Simulation summary

Task: estimate the revTPSS result for Al2GaIn3N6 [#156].
Answer: calculated VBM–CBM gap 0.17 eV

Task: estimate the PBE+U result for ZrCoRbF7 [#63].
Answer: maximum local spin moment 2.800 μB

Task: estimate the rev-vdW-DF2 result for ScGe2SbTe5 [#156].
Answer: cell volume per atom 29.2 A^3/atom

Q: What does LDA give for Al3Ga2Sb5 [#44] (-2.25% biaxial strain parallel to (100), zero out-of-plane strain)?
A: The calculated VBM–CBM gap is 0.69 eV.

Task: estimate the PBEsol result for tetragonal BaTiO3 [P4mm].
Answer: calculated VBM–CBM gap 1.76 eV
When it is measured, the band gap is 3.2 eV.

Q: What does LDA give for RhCo [Pm-3m] (remark: not the ground state; without LO-TO splitting)?
A: The highest optical phonon frequency at Γ is 232 1/cm.

Q: What does TPSS give for NbTaTe4 [#187] (under 4 GPa pressure)?
A: The DOS within ~0.2 eV of EF is 0.962 states/eV per atom.

Q: What does GW (G0W0 from PBEsol) give for InB3N4 [P-6m2]?
A: The calculated smallest valence-to-conduction band gap at the same k-point is 1.253 eV.